When InAl₂As₂Sb [Pm] is calculated with DFT-PBEsol, the computed band gap is 0.2 eV.

We ran PBEsol+SOC on fluorite-type lutetium dihydride and found that its computed band gap is 0.0 eV. When LuH2 (Fm-3m) is measured, the band gap is 0 eV (a metal, no gap).

We ran HSEsol on Ti2GaGe3 [Amm2] (+0.8% biaxial strain in the (001) plane) and found that its computed band gap is 0.0 eV.

We ran DFT (LDA) on ordered YSBr₀.₅I₀.₅ [Pmm2] (cell parameters taken from Sc₂S₂BrI) and found that its computed band gap is 1.6 eV.

When Mg2Zr2Cd [I4/mmm] (on the lattice of Mg2Zr2Zn) is calculated with DFT-r2SCAN, the computed band gap is 0.0 eV.

When ReFePd [P3m1] is calculated with DFT (LDA) (remark: not the ground state; doubtful), the computed band gap is 0.0 eV.

When Ga₆N₂P₃As [P3m1] (biaxially strained by +1% in the (0001) plane) is calculated with HISS, the computed band gap is 0.0 eV.

When Hg2Zn3S5 [R3m] (+1% uniaxial strain along [11-20]) is calculated with PBE0, the computed band gap is 2.2 eV.

When ZrSnSe4 [P2/m] is calculated with HISS (remark: doubtful), the computed band gap is 0.4 eV.

We ran HISS on K2Y2SeS3 [Cm] and found that its computed band gap is 3.6 eV.

We ran r2SCAN+rVV10 on ScAgHfS₄ [Imma] and found that its computed band gap is 0.9 eV.

When Ag₄Cu₃AuSb₄ [I-42m] is calculated with TPSS, the computed band gap is 0.0 eV.

When Rb₂PdH₆ [Fm-3m] (-1.6% [110] uniaxial strain) is calculated with DFT-HSE06, the computed band gap is 4.5 eV.

When MgB₂C₂ [Pnnm] (at 10 GPa) is calculated with GLLB-SC, the computed band gap is 2.1 eV.

We ran DFT-HSE06 on Li₂AgAsS₄ [I-42m] and found that its computed band gap is 2.6 eV.

When mercuric cyanamide [P2₁/c] (+2.4% strain along the [001] axis, no transverse cell relaxation) is calculated with DD-RSH-CAM, the computed band gap is 4.1 eV.